| compound | symmetry | case | functional | remark | result | measured |
|---|---|---|---|---|---|---|
| In2FeCo9N3 | P-3m1, trigonal | - | r²SCAN | - | formation energy per atom -0.04 eV atom⁻¹ | - |
| WMoCuAl9 | P312, trigonal | neutral Cu-on-Al antisite (CuAl) (site 1 of 4), relative to the pure elements, supercell of 36 atoms | GGA-PBEsol | - | defect formation energy 0.60 eV | - |
| RuPdSb | F-43m | - | r2SCAN+SOC | - | volume per atom 18.5 Å3/atom | - |
| RbCo2Se2 | I4/mmm | - | r²SCAN | doubtful: it relaxed to a cell whose proportions differ from the given one's by over 8% | K0 40 GPa | - |
| InSnBi | P3m1 | neutral Sn-on-Bi antisite, 27-atom cell | GGA-PBEsol | - | average DOS within approximately ±0.4 eV of the Fermi level 0.544 states/eV per atom | - |
| YInZnS3 | Cmcm, orthorhombic | neutral Y-on-Zn antisite (YZn), cell size N_atoms = 36 | r²SCAN | - | highest spin moment of any atom 0.116 μ_B | - |
| K2MoOF5 | I4mm | - | r²SCAN | doubtful | me* 6.43 m₀ | - |
| Zr5TaRu8Al2 | P2/m, monoclinic | - | r²SCAN | - | average DOS within approximately ±0.4 eV of the Fermi level 0.248 states/eV per atom | - |
| SrYSe2F | P4/nmm, tetragonal | - | GGA-PBEsol | without LO-TO splitting | top zone-centre optical mode 299 1/cm | - |
| MgTb | Pm-3m, cubic | - | r²SCAN | - | volume per atom 27.3 Å3/atom | volume = 26.96 Å³/atom (diffraction) |
| (100)-oriented CdZnO2 surface | Pna21, orthorhombic | slab thickness = 5.9 Å | r²SCAN | - | ionization potential (IP) 5.70 eV | - |
| Au3Ag2In | P2/m | (001) surface, 12.8 Å film | HSE | - | calculated electronic band gap 0.00 eV | - |
| (010)-oriented Cs2Pb2STe2 surface | C2/m, monoclinic | slab thickness = 7.9 Å | HSE | - | specific surface energy 0.15 J/m^2 | - |
| K2NaZnF6 | - | (110) film, about 9 Å thick, with Br for the outermost F | GGA-PBEsol | - | average nearest-neighbor distance ⟨dNN⟩ 2.217 Å; z_max − z_min of the atomic positions 10.64 Å; distance from a substituent to the closest unsubstituted atom of the slab 2.868 Å | - |
| MAX-phase Cr2AlC | - | Re-for-Al substitution (ReAl), 1 in every 8 substituted | GGA-PBEsol | doubtful: the cells may be in different spin or electronic states, so their differences needn't come from the stated change | substitutional energy 1.26 eV | - |
| MoCoGa | I4mm, tetragonal | - | r²SCAN | - | net spin moment 0.24 μB per atom | - |
| (0001)-oriented TiMo4 surface | R-3m, rhombohedral | slab thickness = 13.6 Å | HSE | - | workfunction 3.95 eV | - |
| SrWO4 | P2/c | (010) surface, 5.8 Å film | HISS | doubtful: it includes the strain energy of another functional's geometry | specific surface energy 0.42 J/m^2 | - |
| In3Si3PTe8 | C2/m, monoclinic | far configuration | HSE06+D3(BJ) | - | calculated maximum gap around the Fermi energy 0.855 eV; calculated electronic gap between occupied and empty levels 0.000 eV | - |
| U4CoPt3Sn2 | Amm2, orthorhombic | - | GGA-PBEsol | - | average bond length from Pt to its 9 closest atoms 2.905 Å | - |
| (100)-oriented ZrPt8 surface | I4/mmm, tetragonal | slab thickness = 8.4 Å | GGA-PBEsol | - | workfunction 5.41 eV | - |
| (110)-oriented Hf4MoPd surface | P4/mmm, tetragonal | slab thickness = 9.4 Å | r²SCAN | - | workfunction 4.28 eV | - |
| Li2TlAsI6 | - | thin (11-20)-oriented layer, slab thickness of about 11 Å, indexed in the ordered cell, I atoms nearest the surface replaced with Br | HSE12 | doubtful: a label or description may not fit the structure that was computed | electron affinity χ 4.07 eV | - |
| chalcopyrite MgSiAs2 | - | Pt-for-Si substitution (PtSi), 1 in every 16 substituted | HSE | - | length of lattice vector a 5.943 Å; lattice constant c 10.63 Å; mean distance between the dopant and its 4 nearest neighbours 2.419 Å; lattice volume change on a per-atom basis 0.192 % | - |